First-principles data

compound & symmetry & case & measured & theory & result \\
\hline
ordered LaAs₀.₇₅Sb₀.₂₅ & Cmmm & - & - & MN12-L & density of states within about 0.2 eV of the Fermi energy 0.076 states/eV per atom \\
KBrCl₂ & R3̄m & - & - & DFT-PBEsol & bulk modulus K 14 GPa \\
ZnGeO₃ ilmenite & - & under biaxial strain of -1.2% in the (0001) plane & - & rigid-ion Morse (force field) & E_strained − E_unstrained 4.375 meV atom⁻¹; half-trace of the in-plane stress tensor (compression negative) -6.107 GPa \\
MgIrAgIn & F4̄3m & - & - & DFT-PBEsol & room-temperature resistivity 8.8 micro-ohm cm \\
CsNaPH & P3m1 & - & - & DFT-HSE06 & calculated lowest direct bandgap 2.026 eV; directional harmonic mean hole mass ⟨1/m_h*⟩⁻¹ 1.383 m0 \\
V4Mo & R-3m & at 16 GPa & - & DFT-HSE06 & calculated bandgap energy 0.00 eV \\
Pt₃Cu & I4/mmm & - & - & DFT-HSE06 & calculated bandgap energy 0.00 eV \\
In₂Ga₃P₃Se₃ & Pmm2 & - & - & DFT-HSE06 & calculated bandgap energy 1.32 eV \\
SrSi & R-3m & - & SrSi (Cmcm): volume = 27.64 Å³/atom (diffraction) & BEEF-vdW & volume 30.6 Å³ per atom \\
Sn2GeSiO8 & Imm2 & - & - & mBEEF & m_e* 0.26 m0 \\
Mg₂Hg₄Se₃S₃ & P1 & - & - & WC & m_e* 0.06 m0 \\
TiHfZr2 & P4/mmm & - & - & PET-OMat-S (machine-learned potential) & ΔH_f 0.08 eV/atom \\
ZnB₂GeO₆ & R3̄ & - & - & DFT-PBEsol & elastic constant C33 228.6 GPa; elastic constant C44 53.85 GPa; ν_H 0.294; polycrystalline longitudinal elastic wave velocity v_l 7.726 km/s; aggregate shear-wave velocity V_S 4.173 km/s; elastic-constant Debye temperature T_D 672.7 K \\
ordered Nb₂.₅Ta₀.₅Sn & P4̄m2 & - & - & DFT-PBEsol & bulk modulus K 179 GPa \\
Sr₂PtSe & R3̄m & - & - & PET-OMat-S+D3(BJ) (machine-learned potential) & modulus of rigidity (Hill average) 24.91 GPa; Young's modulus (Voigt–Reuss–Hill average) 63.04 GPa; elastic constant C11 76.26 GPa; elastic constant C12 24.89 GPa; elastic constant C13 32.42 GPa; elastic constant C33 71.43 GPa \\
PtRhB₂ & I4̄m2 & - & - & AM05 & density of states within about 0.2 eV of the Fermi energy 0.470 states/eV per atom; avg. Fermi velocity v_F 4.902 10⁵ m/s \\
MgZrIn₆ & P4/mmm & - & - & DFT-PBEsol & lowest Γ-point phonon frequency excluding acoustic modes (imaginary reported as negative) 61.84 cm-1; basal-plane resistivity due to electron-phonon scattering at 300 K 24.07 micro-ohm cm; 300 K lattice-scattering resistivity along c 21.55 micro-ohm cm; total EPC strength λ 0.496; electron mean free path at 300 K 6.990 nm \\
W₂CoRu₅ & I4/mmm & - & - & DFT (LDA) & calculated bandgap energy 0.00 eV \\
RbNaMgO₂ & C2/c & under biaxial strain of +3% in the (001) plane & - & DFT-PBEsol & lowest Γ-point phonon frequency excluding acoustic modes (imaginary reported as negative) 43.49 cm-1; orientationally averaged electronic relative permittivity ε_r,∞ 3.096; polarization-averaged long-wavelength refractive index 1.760 \\
BaLaAgS₃ & Cmcm & - & - & DD-r2SCANH & calculated bandgap energy 3.18 eV \\
Hf2GaAl3 & R-3m & - & - & DFT-r2SCAN & volume 16.9 Å³ per atom \\
ZrTiZn10 & C2/m & - & - & DFT (LDA) & density of states within about 0.4 eV of the Fermi energy 0.428 states/eV per atom \\
MgSc₃Ag₂ & P4/mmm & - & - & DFT-r2SCAN & crystallographic density D_x 4.927 g cm⁻³; mean nearest-neighbour (NN) spacing 2.969 Å; cell length a 3.437 Å; unit-cell edge length c 10.70 Å; mean distance between the silver site and the 14 closest atoms 3.181 Å \\
CaGa₂O₄ & Fd3̄m & - & - & r2SCAN+rVV10 & directional harmonic mean hole mass ⟨1/m_h*⟩⁻¹ 3.445 m0 \\